First-principles data

* rock-salt GaN [Fm-3m]: PBEsol bulk modulus 232 GPa [experiment: bulk modulus = 208 GPa (NaCl type, bulk material, high-pressure phase, high-pressure X-ray diffraction)]
* Ga2AsBi [P-4m2], at 2 GPa: SCAN (remark: doubtful: the cells may differ in a second way, such as a distortion that only some of them made, so their differences needn't come from the stated change) volume 21.7 Å³ per atom
* ordered In0.75Al0.25P0.875As0.125 [P3m1], fixed Ga6Al2P7As cell: PBEsol hole mass (harmonic mean over directions) 0.325 m_e
* ordered MoSe0.5Te1.5 [P3m1], (0001) biaxial strain, ε = -0.75%: PBE+D3(BJ) volume 22.7 Å³ per atom
* Mg2Cu5 [I4/mmm], (001) biaxial strain, ε = -1.5%: PBE density of states within about 0.2 eV of the Fermi level 0.318 states/eV per atom, mean in-plane stress, positive in tension -1.146 GPa
* ordered Hf0.25Zr0.5Ti0.25Se2 [P-4m2]: PBE volume 23.5 Å³ per atom
* ilmenite-type calcium stannate, under uniaxial strain of -0.5% in the [0001] direction: PBEsol lattice constant a 5.518 Å, lattice constant c 15.18 Å, density 5.149 g/cm³, mean distance to the nearest neighbour 2.107 Å, shortest distance from O to its first shell of neighbours 2.063 Å, longest distance from O to its first shell of neighbours 2.440 Å [experiment: unstrained CaSnO3 (R-3): a = 5.487, c = 15.287 Å (diffraction); unstrained CaSnO3 (perovskite type, Pnma): density = 5.572 g/cm³ (X-ray cell volume)]
* Heusler LiAg2Sn: PBE density of states within about 0.2 eV of the Fermi level 0.228 states/eV per atom, mean Fermi velocity 12.16 10⁵ m/s
* Zr2NO [R-3m]: SevenNet-0 (machine-learned potential) shear modulus (Hill average) 48.28 GPa, Young's modulus (Hill average) 134.2 GPa, elastic constant C11 278.2 GPa, elastic constant C12 170.7 GPa, elastic constant C13 176.6 GPa, elastic constant C33 228.5 GPa
* PtPdSn8 [C222], under uniaxial strain of -1% in the [100] direction: SCAN calculated band gap 0.00 eV
* NbW3S8 [Cm]: GFN1-xTB (tight binding) density of states within about 0.4 eV of the Fermi level 0.551 states/eV per atom
* BiSbSe2Te [R3m]: LDA energy of formation -0.20 eV per atom
* ReWSe2Te2 [P-6m2]: rev-vdW-DF2 volume 23.2 Å³ per atom
* C (carbon), atomically thin sheet, biaxial strain ε∥ = +1%: PBEsol work function 4.39 eV
* hcp Au [P63/mmc]: PBE density 17.92 g/cm³, mean distance to the nearest neighbour 2.928 Å, lattice constant a 2.928 Å, lattice constant c 4.916 Å, shortest distance from Au to another atom 2.928 Å [experiment: a = 2.9, c = 4.88 Å (diffraction); Au (fc cubic, Fm-3m): density = 19.3 g/cm³ (293 K)]
* TiPdSi2 [Pmc21], (100) biaxial strain, ε = +1%: r2SCAN calculated band gap 0.00 eV
* B20 cobalt monosilicide, (111) biaxial strain, ε = +2.4%: PBE energy relative to the unstrained cell 15.77 meV/atom, mean in-plane stress, positive in tension 9.136 GPa
* YbZnS2 [R-3m], pressure: 6 GPa: PET-OMat-S (machine-learned potential) (remark: doubtful: it relaxed to a cell whose proportions differ from the given one's by over 8%) volume 17.8 Å³ per atom
* ordered Zn0.25Hg0.75Se [P-43m]: PBE volume 28.9 Å³ per atom
* SrBaHf2O6 [P4/mmm]: HSE06@PBE calculated band gap 5.39 eV
* ordered Si0.5Ge0.5 [Cc], (010) biaxial strain, ε = -1%: CHGNet 0.3.0 (machine-learned potential) volume 21.9 Å³ per atom
* Ag2Se (silver selenide) [Pn-3m]: SevenNet-0 (machine-learned potential) volume 31.2 Å³ per atom [experiment: Ag2Se (P212121): volume = 19.80 Å³/atom (diffraction)]
* BiFeO3 (bismuth ferrite) [R3c], ↑↓↑↓ spin stacking of (0001) planes: LDA+U calculated smallest direct gap 2.026 eV
* Mg2LaTaO6 [C2/m]: PBEsol volume 13.4 Å³ per atom
* AgWO3 [Pm-3m]: WC (remark: doubtful: it includes the strain energy of another functional's geometry) energy of formation -1.46 eV per atom
* fluorite-type strontium chloride, under +1.5% shear between [110] and [001]: HSE06@PBE calculated smallest direct gap 6.808 eV [experiment: unstrained SrCl2 (Fm-3m): band gap = 7.5 eV]
* TiMo [Pm-3m]: LDA (remark: doubtful: it includes the strain energy of another functional's geometry) energy relative to the Cmmm structure 40.17 meV/atom
* ordered Mg0.5Zn0.5O [P3m1], (0001) biaxial strain, ε = +1.5%: GW (G0W0@PBE) calculated smallest direct gap 3.680 eV [experiment: Mg0.5Zn0.5O (alloy, P63mc): band gap = 4.5 eV (film)]
* ordered Hf0.5Zr0.5GeO4 [P2]: PBE energy of formation -2.47 eV per atom
* TaNb2P3 [Fdd2], under +1.5% shear between [010] and [001]: MACE-MPA-0 (machine-learned potential) energy relative to the unstrained cell 1.214 meV/atom, shear stress 1.672 GPa
* SbTlSe2 [R-3m]: PBEsol calculated band gap 0.00 eV [experiment: SbTlSe2 (monoclinic, P21): band gap = 0.82 eV (single crystal)]
* Ca2TiSiO6 [P4/mmm], under uniaxial strain of +0.5% in the [110] direction: RPBE calculated smallest direct gap 2.530 eV